How well do first-principles methods describe Ta3Sb (Pm-3n)?

Band gap
- calculated, DFT (LDA): 0.00 eV
- calculated, PBEsol+SOC: 0.00 eV
- calculated, OFR2: 0.00 eV
- calculated, DFT-PBEsol: 0.00 eV
- calculated, r2SCAN+D3(BJ): 0.00 eV
- calculated, MS2: 0.00 eV
- calculated, DFT-HSE06: 0.00 eV
- calculated, DFT-PBE: 0.00 eV
- calculated, MS-B86bl: 0.00 eV
- calculated, r2SCAN+rVV10: 0.00 eV
- calculated, LAK: 0.00 eV
- calculated, DFT-r2SCAN: 0.00 eV
- calculated, rev-vdW-DF2: 0.00 eV
- calculated, PW91: 0.00 eV
- experiment: 0 eV (a metal, no gap)

Superconducting temperature
- calculated, isotropic Eliashberg theory in r2SCAN: 0.1 K
- calculated, anisotropic Eliashberg theory in PBEsol: 0 K
- calculated, isotropic Eliashberg theory in PBEsol: 0 K
- calculated, anisotropic Eliashberg theory in r2SCAN: 0.2 K
- calculated, Eliashberg theory (on r2SCAN's linear response, with PBEsol's spin-orbit correction), by isotropic Eliashberg theory: 0 K
- experiment: 0.7 K (A-15, approximate composition)
- experiment: 0.72 K (A15)
- experiment: 0.67 K (in a somewhat non-stoichiometric sample, from the heat capacity, on a sintered polycrystal)

Lattice constant a
- calculated, DFT-PBEsol: 5.241 Å
- calculated, DFT (LDA): 5.213 Å
- calculated, DFT-r2SCAN: 5.27 Å
- calculated, DFT-PBE: 5.299 Å
- experiment: 5.259 Å (A15)
- experiment: 5.26 Å (A15)
- experiment: 5.274 Å (295 K, powder XRD)
- experiment: 5.265 Å (diffraction)

Volume
- calculated, MACE-MPA-0 (machine-learned potential): 18.51 Å³/atom
- calculated, r2SCAN+rVV10: 18.13 Å³/atom
- calculated, SevenNet-l3i5 (machine-learned potential): 18.64 Å³/atom
- calculated, AM05: 17.92 Å³/atom
- calculated, MS2: 17.93 Å³/atom
- calculated, DFT-r2SCAN: 18.29 Å³/atom
- calculated, DFT-PBEsol: 17.98 Å³/atom
- calculated, DFT-PBE: 18.59 Å³/atom
- calculated, DFT-HSE06: 18.22 Å³/atom
- calculated, vdW-DF-cx: 18.25 Å³/atom
- calculated, LAK: 18.99 Å³/atom
- calculated, DFT (LDA): 17.53 Å³/atom
- calculated, OFR2: 18.08 Å³/atom
- calculated, rev-vdW-DF2: 18.29 Å³/atom
- experiment: 18.24 Å³/atom (diffraction)